Calculated properties

Crystal & Symmetry & Functional & Atomic volume [Å3/atom] & expt. \\
\hline
CaZn2Sb2 & P-3m1 & r²SCAN & 25.5 & volume 25.50 Å³/atom (diffraction) \\
lithium titanium cobalt silicide (LiTiCoSi) & F-43m & r²SCAN & 11.6 & - \\
CsK2O6PrSb2 & P-3m1 & r2SCAN+rVV10 & 21.4 & - \\
Nb3Sb2Te5 & I-43m & r2SCAN+D4 & 23.9 & - \\
Li4B2O5 & C2/c & r2SCAN+rVV10 & 8.7 & - \\
copper beryllium tin telluride (Cu2BeSnTe4) & I-4 & r²SCAN & 27.2 & - \\
TeO3 & R-3c & r2SCAN+rVV10 & 11.3 & volume 11.35 Å³/atom (diffraction) \\
BaCdFP & P4/nmm & HSE06 & 22.6 & - \\